We ran DFT-r2SCAN on HfVP (Pnma) and found that its magnetic moment per atom is 0.00 Bohr magnetons per atom.
We ran HSE06+D3 on BiS₂ (C2/m) and found that its magnetic moment per atom is 0.00 Bohr magnetons per atom.
We ran DFT-HSE06 on Cs₃TaO₄ (Pnma) and found that its magnetic moment per atom is 0.00 Bohr magnetons per atom.
When CaCu₃Mn₂Ru₂O₁₂ (C2/m) is calculated with DFT-r2SCAN (remark: the magnetic order is undecided), the magnetic moment per atom is 0.15 Bohr magnetons per atom.
When ilmenite-type CaSnO₃ is calculated with DFT-HSE06, the magnetic moment per atom is 0.00 Bohr magnetons per atom.
We ran DFT-r2SCAN on Ta₇Ni₆ (R3̄m) and found that its magnetic moment per atom is 0.00 Bohr magnetons per atom.
We ran DFT-r2SCAN on YFeAl₄ (Pmma) and found that its magnetic moment per atom is 0.00 Bohr magnetons per atom.
When Bi₄GeSe₇ (P3̄m1) is calculated with r2SCAN+rVV10, the magnetic moment per atom is 0.00 Bohr magnetons per atom.
When Ca₂ZnAsN (P2₁/m) is calculated with HSE06+D3, the magnetic moment per atom is 0.00 Bohr magnetons per atom.
When LaScTeO₆ (P312) is calculated with DFT-r2SCAN, the magnetic moment per atom is 0.00 Bohr magnetons per atom.
When TbFe₂Ge₂ (I4/mmm) is calculated with DFT-r2SCAN (remark: 4f moments left out), the magnetic moment per atom is 1.06 Bohr magnetons per atom. Experimentally, TbFe2Ge2 (I4/mmm) has a saturation moment per atom of 1.7 μB (in a saturating field, along c, 2 K, SQUID magnetisation at 70 kOe).
When CuSn₂Sb₃ (P3m1) is calculated with r2SCAN+rVV10, the magnetic moment per atom is 0.00 Bohr magnetons per atom.
We ran DFT-r2SCAN on ordered CaGe₀.₅Si₀.₅N₂ (I4̄2m) and found that its magnetic moment per atom is 0.00 Bohr magnetons per atom.
When YWB₄ (Pbam) is calculated with DFT-r2SCAN, the magnetic moment per atom is 0.00 Bohr magnetons per atom.
When Tm₂Al₃ (Fdd2) is calculated with DFT-r2SCAN (remark: 4f moments left out), the magnetic moment per atom is 0.00 Bohr magnetons per atom.
We ran DFT-r2SCAN on CaInO(BO₃) (Pnma) and found that its magnetic moment per atom is 0.00 Bohr magnetons per atom.
When ZnBe₂Se₃ (Imm2) is calculated with r2SCAN+rVV10, the magnetic moment per atom is 0.00 Bohr magnetons per atom.
We ran r2SCAN0 on Y₄Zr₃O₁₂ (P1̄) and found that its magnetic moment per atom is 0.00 Bohr magnetons per atom.
We ran DFT-r2SCAN on BaPt₆P₂ (Pa3̄) and found that its magnetic moment per atom is 0.00 Bohr magnetons per atom.
We ran DFT-r2SCAN on Sc2S3 (Fddd) and found that its magnetic moment per atom is 0.00 Bohr magnetons per atom.
We ran DFT-r2SCAN on Y₅Si₄ (Cmce) (remark: the magnetic order is undecided) and found that its magnetic moment per atom is 0.06 Bohr magnetons per atom.
When C15b YMgNi₄ is calculated with DFT-PBEsol, the magnetic moment per atom is 0.00 Bohr magnetons per atom.
We ran DFT-r2SCAN on NaHf₃N₄ (P6₃/mmc) and found that its magnetic moment per atom is 0.00 Bohr magnetons per atom.
When ScPaS4 (R-3m) is calculated with r2SCANh, the magnetic moment per atom is 0.00 Bohr magnetons per atom.